DFT results

In the lab, unstrained Ca2SnO4 (Pbam) shows a volume of 13.02 Å³/atom (diffraction). Within PBEsol, orthorhombic calcium orthostannate (Ca2SnO4) (space group Pbam, orthorhombic) (ε_biax = -1.5% in the (001) plane) is found to have a volume of 12.6 Å³ per atom.

Experimentally, unstrained VPd3 (I4/mmm) has a volume of 14.34 Å³/atom (diffraction). Within HISS, D022 VPd3 (ε_biax = -1% in the (001) plane) (remark: doubtful) is found to have a volume of 14.9 Å³ per atom.

trigonal MgAgInSn (space group P3m1, trigonal) was studied in SOGGA, where its volume equals 23.7 Å³ per atom.

Within PET-OMat-S (machine-learned potential), tetragonal TaZnAl2 (space group I-4m2, tetragonal) is found to have a volume of 15.8 Å³ per atom.

Within optPBE-vdW, tetragonal Cr3WSb8 (space group P422, tetragonal) (ε_biax = -3.6% in the (110) plane) is found to have a volume of 20.4 Å³ per atom.

Within r2SCAN, tetragonal CaZn3Ga (space group I4mm, tetragonal) is found to have a volume of 18.7 Å³ per atom.

tetragonal In4Ga3AlAs8 (space group P-4m2, tetragonal) was studied in PBEsol, where its volume equals 25.3 Å³ per atom.

Within LDA, rhombohedral WSSe (space group R3m, rhombohedral) (under 2 GPa pressure) is found to have a volume of 17.5 Å³ per atom.

orthorhombic RbCa2Cl5 (space group Immm, orthorhombic) (under 3 GPa pressure) was studied in r2SCAN, where its volume equals 24.9 Å³ per atom.

Within SOGGA11, monoclinic Co4Ni2Pt3 (space group C2/m, monoclinic) is found to have a volume of 13.1 Å³ per atom.

cubic LiZrRuAs (space group F-43m, cubic) was studied in PET-OMAD-S (machine-learned potential), where its volume equals 14.7 Å³ per atom.

AlGaS2 (space group Cm) was studied in rVV10, where its volume equals 22.5 Å³ per atom.

Within HSE06, rhombohedral barium cyanamide (BaCN2) (space group R-3m, rhombohedral) is found to have a volume of 20.4 Å³ per atom.

When unstrained MoSi2 (I4/mmm) is measured, the volume is 13.42 Å³/atom (diffraction). β-molybdenum disilicide (ε_biax = +2.4% in the (10-10) plane) was studied in HSE06, where its volume equals 13.7 Å³ per atom.

rhombohedral Ga5Al2As4Sb3 (space group R3m, rhombohedral) was studied in GAM, where its volume equals 27.5 Å³ per atom.

tetragonal HfTaNb2N4 (space group P4mm, tetragonal) was studied in r2SCAN, where its volume equals 10.9 Å³ per atom.

Within PBEsol, Ta2Si (space group I4/mcm) (-1.5% biaxial strain in the (001) plane) is found to have a volume of 15.6 Å³ per atom.

Within PET-OMAD-S (machine-learned potential), rhombohedral Sr2AsBr (space group R-3m, rhombohedral) (ε_biax = +2.4% in the (0001) plane) is found to have a volume of 32.8 Å³ per atom.

Experiment gives YN (Fm-3m) a volume of 14.50 Å³/atom (diffraction). B1 yttrium nitride was studied in HSE06, where its volume equals 14.5 Å³ per atom.

Pb3S2Se (space group Cmcm) was studied in SevenNet-l3i5 (machine-learned potential) (remark: doubtful: it relaxed to a cell whose proportions differ from the given one's by over 8%), where its volume equals 33.6 Å³ per atom.

Within PET-OMat-S (machine-learned potential), tetragonal Zn2SnS4 (space group I-42m, tetragonal) is found to have a volume of 23.3 Å³ per atom.

orthorhombic Hf2N2S (space group Immm, orthorhombic) (ε_[010] = -2.4%, uniaxial) was studied in PBEsol, where its volume equals 16.2 Å³ per atom.

trigonal Ga4NP3 (space group P3m1, trigonal) was studied in PBEsol, where its volume equals 17.9 Å³ per atom.

CdMg3ZnSTe4 (space group Cm) was studied in PBEsol, where its volume equals 30.1 Å³ per atom.

Hf2Au3Rh (space group P4mm) was studied in r2SCAN+D3(BJ), where its volume equals 17.5 Å³ per atom.

rhombohedral In3Ga2As5 (space group R3m, rhombohedral) was studied in r2SCAN, where its volume equals 26.2 Å³ per atom.

trigonal Cs2AgRhH6 (space group P-3m1, trigonal) was studied in r2SCAN, where its volume equals 18.0 Å³ per atom.

triclinic Mg4Sn3GeAs8 (space group P1, triclinic) was studied in r2SCAN, where its volume equals 26.9 Å³ per atom.

Within r2SCAN, monoclinic Rb2AuCuSe2 (space group C2/m, monoclinic) is found to have a volume of 34.3 Å³ per atom.

orthorhombic Y4Bi3Sb (space group Cmmm, orthorhombic) was studied in PET-OMat-S (machine-learned potential), where its volume equals 31.4 Å³ per atom.

tetragonal BaCaSb (space group I4/mmm, tetragonal) was studied in PET-OMat-S (machine-learned potential), where its volume equals 38.3 Å³ per atom.

Within r2SCAN, tetragonal CdSb2 (space group I4122, tetragonal) is found to have a volume of 32.1 Å³ per atom.